According to DFT-LDA, a sheet of GeBiSbTe4 (+0.5% biaxial strain in its plane) (remark: doubtful) has an ionisation energy of 5.50 eV.
At the vdW-DF-C09 level, Cd5S4Se (R3m) (at 4 GPa) shows an atomic volume of 24.3 A^3/atom.
At the HSE06@PBE level, K2TaNbO6 (No. 123) (pressure: 4 GPa) shows a calculated E_gap of 3.53 eV. Experimentally, KTa0.5Nb0.5O3 (alloy) at ambient pressure has a band gap of 3.6 eV.
At the DFT (PBE) level, HfSnS4 (P3m1) (-1% biaxial strain in the (0001) plane) shows a calculated E_gap of 1.05 eV.
According to DFT (r2SCAN), Al4ZrC4 (No. 164) (+3% shear deformation between [11-20] and [0001]) has a density of states within about 0.4 eV of the Fermi energy of 0.104 states/eV per atom, an elastic strain energy of 4.110 meV per atom and a τ of 3.756 GPa.
According to DFT (PBE), NaLi3C2O6 (C2/m) (at 12 GPa) has a crystallographic density Dx of 2.679 g/cm³, a nearest-neighbor distance averaged over all atoms of 1.546 angstrom, a minimum first-shell distance around O of 1.283 angstrom, a distance from O to its farthest first-shell neighbor of 1.292 angstrom and a (V − V0)/V0 of -26.67 %.
According to DFT (PBEsol), ZnPtP2 (No. 160) has a formation energy from the elements of -0.11 eV/atom.
At the DFT (PBE) level, NbCoAl (No. 38) (under uniaxial strain of -0.5% in the [010] direction) shows a density of states within about 0.4 eV of the Fermi energy of 0.941 states/eV per atom.
According to DFT-LDA, SnPbSeTe (No. 160) ([0001] axis strained by -3.6%, remaining dimensions unchanged) has an elastic strain energy of 8.803 meV per atom and a uniaxial stress (tension positive) of -2.844 GPa.
According to DFT (PBE), Cd4S3Se (No. 156) has an atomic volume of 26.8 A^3/atom.
According to MACE-MPA-0 (machine-learned potential), CuZr (No. 8) ((010) biaxial strain, ε = -1.5%) has an atomic volume of 17.6 A^3/atom.
According to PBE+U, EuAuAs2 (No. 64) has a formation energy from the elements of -0.54 eV/atom.
According to revTPSS, Ga2TeS (No. 166) ((10-10) biaxial strain, ε = +1%) has a density of states within about 0.2 eV of the Fermi energy of 0.445 states/eV per atom and a mean Fermi velocity ⟨vF⟩ of 8.082 10⁵ m/s.
According to PW91, AgCuNiSn (No. 216) has a density of states within about 0.2 eV of the Fermi energy of 0.413 states/eV per atom and a mean Fermi velocity ⟨vF⟩ of 8.080 10⁵ m/s.
At the DFT (PBE) level, Si2GeC (No. 186) ((0001) biaxial strain, ε = +3%) shows a calculated E_gap of 0.00 eV.
At the DFT-LDA level, Ta2NbMoP4 (Pmm2) shows a density of states within about 0.2 eV of the Fermi energy of 0.322 states/eV per atom.
At the PET-OMat-S (machine-learned potential) level, C11b NbSi2 (No. 139) ((001) biaxial strain, ε = +1%) shows an atomic volume of 15.1 A^3/atom. When unstrained NbSi2 (P6222) is measured, the volume is 14.60 Å³/atom (diffraction).
At the PBE+D3(BJ) level, Sb16Te3 (No. 166) ((0001) biaxial strain, ε = +2%) shows a lattice parameter a of 4.404 angstrom, a length of lattice vector c of 104.3 angstrom, a crystallographic density Dx of 6.627 g/cm³, a nearest-neighbor distance averaged over all atoms of 2.984 angstrom, a minimum first-shell distance around Te of 3.036 angstrom and a distance from Te to its farthest first-shell neighbor of 3.165 angstrom. When unstrained Sb16Te3 (R-3m) is measured, a = 4.282, c = 108.702 Å (powder, 90 K, diffraction).
At the SevenNet-0 (machine-learned potential) level, SnSiO4 (P21) shows an atomic volume of 16.6 A^3/atom.
According to PBE+D3(BJ), WNbS4 (P-6m2) (on the lattice of WReS4) has a nearest-neighbor distance averaged over all atoms of 2.418 angstrom and an avg. NN distance at the Nb site (6 neighbors) of 2.433 angstrom.
According to HSE06@PBE, Ga4TeSe3 (No. 156) (under uniaxial strain of -0.75% in the [1-100] direction) has a calculated E_gap of 1.15 eV.
According to DFT (PBEsol), LaAu2 (No. 191) has a formation energy from the elements of -0.78 eV/atom.
According to DFT (PBEsol), YNbO4 (No. 65) has a hole effective mass mh* harmonically averaged over directions of 2.255 m₀, a Hill shear modulus of 77.11 GPa and an aggregate Young's modulus Y (VRH) of 202.8 GPa.
According to DFT (PBEsol), Cu2FeSnSe4 (No. 42) ((100) biaxial strain, ε = -2.4%) has a magnetic moment per atom of 0.00 μB per atom.